First-principles data

formula  space group  measured  method  remark  result
NaPt2IO8  C2/m  -  r2SCAN meta-GGA  -  E_form -0.5 eV/atom
Rh₂BeAl  Cmmm  -  r2SCAN meta-GGA  -  calculated VBM–CBM gap 0.0 eV
Cs2RbNpO5  P4/mmm  -  r2SCAN meta-GGA  -  net spin moment 0.0 μ_B/atom
LiNdTeS  R-3m  -  r2SCAN meta-GGA  -  E_form -1.8 eV/atom
LaTh₂FeSb₆  C2  -  r2SCAN meta-GGA  -  E_form -0.8 eV/atom
Ba₂HfMoO₆  P4/mmm  -  HSE06 hybrid DFT  -  calculated VBM–CBM gap 0.0 eV
CaYV₂O₆  P2₁  -  r²SCAN+U  the magnetic order is undecided  site magnetic moment (max.) 1.39 Bohr magnetons; saturation magnetisation μ_0M_s 0.32 T; E(lowest non-FM order) − E(FM) 0.0 meV per magnetic atom
CoPt₃O₆  Cmmm  -  HSE06 hybrid DFT  -  calculated VBM–CBM gap 1.3 eV
MgTaNb  P4/nmm  -  r2SCAN meta-GGA  -  E_form 0.2 eV/atom
Y₂Ni₃  Cmce  -  r2SCAN meta-GGA  -  calculated VBM–CBM gap 0.0 eV
V4SeS3  P63/mmc  -  r2SCAN meta-GGA  -  mass density 4.77 g/cm³; energy relative to competing phases 28 meV atom⁻¹; atomization energy per atom 4.99 eV/atom
antiperovskite Mn₃AgN  -  ordered moment = 3.1 μB (for Mn, at 4.2 K)  DFT (PBE)  -  site magnetic moment (max.) 2.81 Bohr magnetons; saturation magnetisation μ_0M_s 0.00 T; magnitude of the spin polarization at the Fermi level 0.0 %; E(lowest non-FM order) − E(FM) -78 meV per magnetic atom